- La3AuAg3 (1 0 0) (No. 44), film 9.3 angstroms in thickness: r2SCAN density of states within about 0.2 eV of the Fermi level 0.786 states/eV per atom
- Sr2CuSi (11-20) (No. 160), film 10.4 angstroms in thickness: MS-B86bl (remark: doubtful: it includes the strain energy of another functional's geometry) surface energy 0.6 J/m2
- TaW3S7Te (No. 156), As_S (site 3 of 7), sublattice concentration 1/28: r2SCAN density of states within about 0.4 eV of the Fermi level 0.275 states/eV per atom
- BaBi4O6Cl2 (No. 139), neutral V_Bi (site 1 of 2), 26 atoms/cell: r²SCAN+D3(BJ) mean outward shift of the defect site's first shell of neighbours 0.078 Å, largest shift of a host atom 0.518 Å
- HfPt2Au (P4/mmm), (110) surface, 7.3 Å film: PBEsol calculated band gap 0.0 eV
- ZrTiO4, (110) film, about 7 Å thick ({100} on the underlying tetragonal axes), with S for the outermost O: MS-B86bl electron affinity 5.6 eV
- ScRu2RhGa4 (No. 166), Si_Ga (next to 6 Ga, 3 Rh, 4 Ru and 1 Sc), sublattice concentration 1/16: PBEsol density of states within about 0.4 eV of the Fermi level 0.335 states/eV per atom
- niobium tetratelluride (No. 124): r2SCAN volume 30 Å³/atom [expt.: volume = 27.67 Å³/atom (diffraction)]
- InSb2S4F, isolated sheet: HSE06 ionization potential 6.4 eV
- Mg6Si2SO (No. 12): vdW-DF2 (remark: doubtful: it relaxed to a cell whose proportions differ from the given one's by over 8%) volume 19 Å³/atom
- YScIn2N4 (P4mm), (110) surface, 4.7 Å film: PBEsol electron affinity 3.2 eV
- Mg6ZnHg3S2Te8 (No. 8): PBEsol volume 31 Å³/atom
- Ti2TaNi (1 1 0) (No. 123), film 8.4 angstroms in thickness: r2SCAN density of states within about 0.2 eV of the Fermi level 1.148 states/eV per atom
- PtAgBi2 (No. 164): GAM density of states within about 0.4 eV of the Fermi level 0.362 states/eV per atom
- TlCrOsO6 (No. 149): PBEsol magnetic moment 0.3 μB/atom
- NiC4N2H8O4 (No. 12), isolated sheet, number of layers: 1: rVV10 electron affinity 3.7 eV
- gallium monochloride (No. 12), isolated sheet, number of layers: 1: r²SCAN+D4 hole mass (harmonic mean over directions) 0.118 m_e
- Pd4Au7 (No. 2): SevenNet-l3i5 (machine-learned potential) shear modulus (Hill average) 30.08 GPa, Young's modulus (Hill average) 84.37 GPa, Poisson's ratio (Hill average) 0.402, longitudinal speed of sound in a polycrystal 3.398 km/s, transverse speed of sound in a polycrystal 1.373 km/s, elastic Debye temperature 179.8 K
- Ag7Sn (No. 225), neutral Ag_i, 32-atom simulation cell, Sn-rich chemical potentials: BEEF-vdW (remark: doubtful: it includes the strain energy of another functional's geometry) formation energy 4.0 eV
- Pb3SSe2 (0 1 0) (No. 15), film 12.8 angstroms in thickness: r2SCAN surface energy 0.3 J/m2
- barium iron tantalate (No. 225), Sn_Fe, sublattice concentration 1/4: HSE06 (remark: not the ground state; doubtful: the run may have ended in a false, metastable or unconverged electronic or spin state) calculated widest gap near the Fermi level 2.440 eV, calculated gap between filled and empty levels 0.000 eV
- Rh3Si (No. 140): MACE-MPA-0 (machine-learned potential) (remark: without LO-TO splitting) highest zone-center phonon 365 cm-1
- Mo2Ru5 (R-3m), (11-20) surface, 5.4 Å film: r2SCAN surface energy 2.8 J/m2
- half-Heusler ScNiSb (F-43m), (110) surface, 6.4 Å film: r2SCAN mean distance to the nearest neighbour 2.547 Å, distance between the film's outermost nuclei 4.588 Å, shortest distance between two atoms 2.456 Å